Calculated properties

When VPd3 (P63/mmc) is calculated with OFR2 (remark: doubtful: it includes the strain energy of another functional's geometry), the formation energy per atom is -0.27 eV/atom.
When Hf2Sn (I4/mmm) is calculated with MACE-MPA-0 (machine-learned potential), the formation energy per atom is -0.29 eV/atom.
We ran BEEF-vdW on La6FeCoC8 (P-1) (remark: doubtful: it includes the strain energy of another functional's geometry) and found that its formation energy per atom is -0.28 eV/atom.
We ran DFT-r2SCAN on NiAg7 (I4/mmm) and found that its formation energy per atom is 0.11 eV/atom.
When Ca2MgAsN (P4/mmm) is calculated with SevenNet-l3i5 (machine-learned potential), the formation energy per atom is -1.01 eV/atom.
We ran DFT-HSE06 on Ti4Nb4Mo4CoCu3 (P-43m) and found that its formation energy per atom is -0.03 eV/atom.
We ran SCAN on RuGa2 (P4/mmm) (remark: doubtful: it includes the strain energy of another functional's geometry) and found that its formation energy per atom is -0.29 eV/atom. When RuGa2 (Fddd) is measured, the formation enthalpy is -123 kJ/mol (powder, high-temperature direct synthesis calorimetry).
When C8H18N2Te4 (C2/m) is calculated with SevenNet-l3i5+D3(BJ) (machine-learned potential) (remark: doubtful: it relaxed to a cell whose proportions differ from the given one's by over 8%), the formation energy per atom is -0.03 eV/atom.